Ir2Sn3(010) slab [C2/c], 12.0 Å thick; HSEsol; E_vac − EF 4.34 eV
Nb2W(001) slab [I4/mmm], 14.6 Å thick; SG4; E_vac − EF 3.82 eV
Sc4SiTe3(100) slab [I4/mmm], 11.4 Å thick; PBEsol; E_vac − EF 3.57 eV
RhMn3Te8, neutral V_Mn in a sheet, 36-site supercell; PBEsol; E_vac − EF 4.78 eV
WRu2Si, film with its surfaces parallel to the (110) planes, ~8 Å thick, indexed on the ordered crystal's axes, outermost Ru replaced by Fe; HISS (remark: doubtful); E_vac − EF 4.34 eV
VTa2NbC4(11-20) slab [R3m], 7.7 Å thick; HISS; E_vac − EF 4.01 eV
La2Pd2Te(100) slab [P4/mbm], 11.7 Å thick; PBEsol; E_vac − EF 2.72 eV
Pd2In3(100) slab [P4/mbm], 10.9 Å thick; HSE06; E_vac − EF 4.44 eV
Zr2TaC2N(11-20) slab [P3m1], 9.7 Å thick; r2SCAN; E_vac − EF 3.10 eV
Ag2Cu3, film with its surfaces parallel to the (101) planes, ≈8 Å thick, Ag → In substitution at the outermost Ag sites; vdW-DF-cx; E_vac − EF 4.11 eV
Y3NiZn2Al3(10-10) slab [P-62m], 18.0 Å thick; r2SCAN; E_vac − EF 3.00 eV
TiPd(110) slab [P4/mmm], 9.9 Å thick; r2SCAN; E_vac − EF 4.13 eV
NbIr(001) slab [P2_1/m], 14.6 Å thick; r2SCAN; E_vac − EF 4.00 eV
C40 TaSi2 [P6422], (11-20) surface, 5.6 Å film; PBEsol; E_vac − EF 4.26 eV [observed: TaSi2 (P6422): work function = 4.75 eV]
CoMoAs2(10-10) slab [P6_3/mmc], 8.9 Å thick; HSE06; E_vac − EF 4.92 eV
TaAs(10-10) slab [P6_3/mmc], 14.4 Å thick; r2SCAN+SOC; E_vac − EF 4.45 eV